Mg4Ag5In (P4/mmm) was studied in DFT-r2SCAN, where its formation energy per atom equals -0.18 eV/atom.
Within r2SCAN+rVV10, Ca3Bi4 (Cmcm, #63) is found to have a volume of 31.9 Å^3/atom.
The (001) surface of Fe4Co (I4/m) was studied in DFT-r2SCAN, where its work function Φ equals 3.75 eV.
The (001) surface of Sr4Nb3O10 (P21/c) was studied in r2SCAN+rVV10, where its γ_surf equals 0.94 J m-2.
Within DFT-r2SCAN, In2O(PO4) (P-1, #2) is found to have a volume of 12.5 Å^3/atom. Experiment gives In2O(PO4) (P-1) a volume of 12.28 Å³/atom (diffraction).
Ti3ON3 (I-43m, #217) was studied in DFT-r2SCAN, where its volume equals 10.7 Å^3/atom.
Within DFT-r2SCAN, ScZr2N3 (P-3m1, #164) is found to have a volume of 11.8 Å^3/atom.
Within DFT-HSE06, Li8Nb2O9 (P-1, #2) is found to have a calculated bandgap energy of 5.02 eV.
Within r2SCAN+rVV10, chalcopyrite BeSiAs2 is found to have a formation energy per atom of -0.30 eV/atom.
Within DFT-r2SCAN, ZrRuAs (P-62m) is found to have a minimum site-exchange energy of two unlike atoms of 2.28 eV.
Within DFT-HSE06, YInTe2 (R-3m, #166) is found to have a calculated direct band gap of 1.37 eV.
Within DFT-r2SCAN, NiCuBi2 (P-3m1, #164) is found to have a B_0 of 88 GPa.
Within r2SCAN+rVV10, a (01-18) slab of Sb8S3 (R-3m, #166) (remark: perhaps lowered by a distortion) is found to have a γ_surf of 0.45 J m-2.
A (011) slab of Fe13Ni3 (Amm2, #38) was studied in DFT-r2SCAN, where its γ_surf equals 2.51 J m-2.
Within r2SCANh, LuMg24Al15N32 (P1) is found to have a volume of 10.9 Å^3/atom.
A (100) slab of K2AgAs (Cmcm, #63) was studied in the study of adsorption in HSE06 (starting from r2SCAN's structures), where its CO adsorption energy (HSE06) equals -0.22 eV.